First-principles data

With rev-vdW-DF2, we obtain for PbSnS3 (R3m) a calculated band-gap energy of 0.00 eV. When PbSnS3 (orthorhombic, Pnma) is measured, the band gap is 1.05 eV.
Calculations on diamond cubic Si (Fd-3m) with r²SCAN yield a volume per atom of 20.1 A^3/atom. Measurements on Si (Fd-3m) find a volume of 20.02 Å³/atom (300 K, diffraction).
With PBE, we obtain for TiSi (#65) (biaxial ε_∥ = +2%, (100) plane) a volume per atom of 14.9 A^3/atom.
Calculations on InNa₂Cl₃ (#164) with WC yield a calculated band-gap energy of 2.75 eV.
With HSE06@PBE, we obtain for a two-dimensional (2D) nanosheet of Sn₂SeTe (biaxial strain ε_∥ = +3%) an ionization energy of 4.75 eV.
With PBE+D3(BJ), we obtain for GeSSe (#156) (biaxial ε_∥ = -1.6%, (0001) plane) a volume per atom of 20.3 A^3/atom.
Calculations on Hf₂PbBa₃O₉ (#123) with PBEsol yield a density of 8.403 g/cm³, an avg. NN distance r_NN of 2.256 angstrom, an a-axis length of 4.196 angstrom, a c-axis length of 12.57 angstrom and an average of the 6 shortest interatomic distances from the Pb site of 2.121 angstrom.
With r²SCAN, we obtain for wurtzite InN (P63mc) (-0.75% uniaxial strain along [1-100]) a softest optical mode frequency at q = 0 (negative if unstable) of 85.98 1/cm.
With MACE-MPA-0 (machine-learned potential), we obtain for HgBe₃O₄ (#121) (remark: without LO-TO splitting) an ω_max(Γ) of 664 1/cm.
Calculations on Sc5Al2N7 (R-3m) with PET-OMat-S (machine-learned potential) yield a volume per atom of 10.6 A^3/atom.
With PBE, we obtain for TiMgO₃ (#221) a CBM effective mass of 0.31 m_e.
With HSE06, we obtain for a sheet of MoSeTe an electron affinity χ of 3.49 eV.
With r²SCAN, we obtain for cattierite (CoS₂) (spin polarization neglected) (remark: doubtful: it includes the strain energy of another functional's geometry) an energy difference ΔE relative to the calculation started from ferromagnetic (FM) order of 224.2 meV per Co atom.
With PBEsol, we obtain for SnMg₂SiN₄ (#5) (under 16 GPa pressure) a calculated band-gap energy of 2.64 eV.
Calculations on TiNbSi4 (Amm2) with SevenNet-0 (machine-learned potential) yield a softest optical mode frequency at q = 0 (negative if unstable) of 91.83 1/cm.
Calculations on Li₂Ag₂Cl₃Br (#25) with PBE yield a volume per atom of 20.8 A^3/atom.